First-principles data

## ordered Mg0.25Cd0.25Zn0.5S (space group No. 156), 1:1 superlattice
PBEsol results
density: 3.848 g/cm^3
mean distance to the closest neighbouring atom: 2.362 Å
unit cell dimension a: 3.912 Å
unit-cell parameter c: 12.88 Å
mean nearest-neighbour (NN) distance of cadmium for a coordination number of 4: 2.482 Å
mean nearest-neighbour (NN) distance of magnesium for a coordination number of 4: 2.423 Å

## MoSeTe, two-dimensional structure
PBE+D3(BJ) results
remark: doubtful
ionization potential (IP): 5.5 eV

## Y2Au2SnGe (space group P3m1), 1 + 1 superlattice
PET-OMat-S (machine-learned potential) results
arithmetic mean of the Voigt and Reuss shear moduli: 41.32 GPa
modulus of elasticity (Hill average): 106.3 GPa
Γ-point frequency of the computational cell's topmost phonon branch: 182.1 1/cm
Poisson's ratio from the Hill-averaged bulk and shear moduli: 0.286
polycrystalline longitudinal sound velocity: 3.838 km s⁻¹
transverse wave speed cT in a polycrystalline solid: 2.101 km s⁻¹

## ordered Sn0.25Si0.25Ge0.5 (space group No. 115)
r²SCAN results
remark: doubtful: it includes the strain energy of another functional's geometry
ΔEf: 0.1 eV/atom

## marcasite-type RuSb2 (space group No. 58)
PET-OMat-S (machine-learned potential) results
ΔEf: -0.2 eV/atom
experiment: formation enthalpy = -50.39 kJ/mol (powder, high-temperature direct synthesis calorimetry)

## Pb5SnS6 (space group No. 12)
r²SCAN results
ΔEf: -0.6 eV/atom

## Sc2V2AlGaAs2 (space group P21), 2 + 2 superlattice
PET-OMAD-S (machine-learned potential) results
ΔEf: -0.5 eV/atom

## ordered PbSnSeTe0.5S0.5 (space group No. 123), 2:2 superlattice
PBEsol results
cell volume per atom: 28 Å^3/atom

## MoTe2, two-dimensional structure
PBE results
electron affinity χ: 3.7 eV

## wurtzite AlAs (space group No. 186)
PBEsol results
remark: doubtful
mean distance to the closest neighbouring atom: 2.459 Å

## IrNi3 (space group No. 166)
PET-OMat-S (machine-learned potential) results
cell volume per atom: 12 Å^3/atom

## WSeTe (space group No. 187)
PBE+D3(BJ) results
calculated E_gap: 0.7 eV